HSE06 predicts that the (110) face of Sn2SSe2Te in Imm2 (10.9 Å film) has a computed bandgap of 0.0 eV.

r2SCAN gives Sn3Si3C4Ge2 in Cm a computed bandgap of 0.0 eV.

PBEsol predicts that the (110) surface of GaAlBi2 in I-42d (4.5 Å film) has a computed bandgap of 0.8 eV.

LDA gives the (010) face of InAl3P3As in Cm (7.9 Å film) a computed bandgap of 1.4 eV.

PBEsol gives BaSr3Pd in I4mm a computed bandgap of 0.0 eV.

Measurements on CaIn2O4 (orthorhombic, Pnma) find a band gap of 3.88 eV (powder, diffuse reflectance). r2SCAN predicts that CaIn2O4 in Cmcm has a computed bandgap of 2.4 eV.

HSE06 gives the (11-20) surface of SrAu6Ge in R-3m (6.9 Å film) a computed bandgap of 0.0 eV.

vdW-DF-cx predicts that the (101) face of Ir2Ni in I4/mmm (10.4 Å film) has a computed bandgap of 0.0 eV.